Computed values

| crystal | space group | system | method | remark | cell volume per atom [Å³/atom] | observed |
|---|---|---|---|---|---|---|
| rock salt cadmium monoxide | - | (001) biaxial strain, ε = -2% | PBEsol | - | 12.7 | unstrained CdO (Fm-3m): volume 12.94 Å³/atom (diffraction) |
| SbPSe | P4/nmm | - | r2SCAN+D3(BJ) | - | 22.3 | - |
| C26H26Br2N2Te3 | P-1 | - | r2SCAN+D3(BJ) | - | 11.3 | - |
| Sr2ZnBN3 | P4/mmm | - | MACE-MPA-0 (machine-learned potential) | - | 15.8 | - |
| InSbF6 | R-3 | - | PBEsol | - | 16.0 | - |
| Co3Cu5 intermetallic | P4/mmm | - | r2SCAN | - | 11.3 | - |
| C13H10N4Te5 | C2 | -1.5% biaxial strain in the (010) plane | PET-OMAD-S+D3(BJ) (machine-learned potential) | doubtful: it relaxed to a cell whose proportions differ from the given one's by over 8% | 13.3 | - |
| Cu2AgIn4 intermetallic | R-3m | - | r2SCAN | - | 20.7 | - |
| WRu4NiAl2 | R-3m | +1.2% biaxial strain in the (10-10) plane | r2SCAN | - | 13.6 | - |
| hafnium nickel bismuth antimonide Hf4Ni4BiSb3 | Pmm2 | - | rVV10 | - | 21.9 | - |
| Fe3As2O8 | P-1 | (001) biaxial strain, ε = +1% | PBEsol | - | 12.4 | - |
| MnPd7 | R-3m | - | PBEsol | - | 14.5 | - |
| CH3Cl | Cmc21 | - | rVV10 | - | 11.3 | - |
| CmPd3 | Pm-3m | +3% uniaxial deformation along [110] | r2SCAN | - | 17.9 | - |
| argentic oxide | P21/c | - | r2SCAN | - | 13.5 | volume 13.25 Å³/atom (diffraction) |
| dipotassium peroxide | Cmce | -0.75% uniaxial deformation along [100] | r2SCAN | - | 18.8 | unstrained KO (Cmce): volume 19.10 Å³/atom (diffraction) |
| InAlSe3 | Cmc21 | +3% biaxial strain in the (010) plane | r2SCAN+D3(BJ) | - | 26.5 | - |
| FeCo8 intermetallic | I4/mmm | -0.8% uniaxial deformation along [100] | MEAM (force field) | - | 11.1 | - |
| CuAu3Ag2In4Sn2 | Fmm2 | - | PET-MAD-S 1.6 (machine-learned potential) | - | 22.2 | - |
| Ca2CoNi3 | C2/m | +1.2% uniaxial strain along [010] | r2SCAN | - | 15.5 | - |
| Cu3Sn intermetallic | I4/mmm | - | r2SCAN+SOC | - | 14.0 | Cu3Sn (Cmcm): volume 14.29 Å³/atom (293 K, diffraction) |
| Ni3AuSn2 | P63/mmc | +1.5% biaxial strain in the (0001) plane | MACE-MPA-0 (machine-learned potential) | - | 17.3 | - |
| YLuC3N6 | R3 | - | r2SCAN | - | 15.7 | - |
| nickel gold silver germanide Ni3Au2AgGe2 | Amm2 | - | PET-OMat-S (machine-learned potential) | - | 15.0 | - |
| Nb5Ta intermetallic | P-62m | - | PET-OMAD-S (machine-learned potential) | - | 18.1 | - |
| gallium aluminum nitride GaAlN2 | Pca21 | - | PET-MAD-S 1.6 (machine-learned potential) | - | 10.9 | - |
| C10H4Br2N4S4 | P21/c | pressure: 4 GPa | LDA | - | 12.0 | C10H4Br2N4S4 (P21/c) at ambient pressure: volume 15.41 Å³/atom (296 K, diffraction) |
| SnPSe | Pnna | (001) biaxial strain, ε = -2% | rev-vdW-DF2 | - | 26.9 | - |
| Pd2CuGa intermetallic | P4/mmm | (001) biaxial strain, ε = +0.8% | PET-OMat-S (machine-learned potential) | - | 14.2 | - |
| thallium lead bromide TlPbBr3 | R-3c | - | PBEsol | - | 36.4 | - |
| Ba3Sr3Pb2SbGe3 | C2 | (010) biaxial strain, ε = -2% | PBEsol | - | 32.5 | - |
| La2AsBi | Imma | - | PET-OMAD-S (machine-learned potential) | - | 32.3 | - |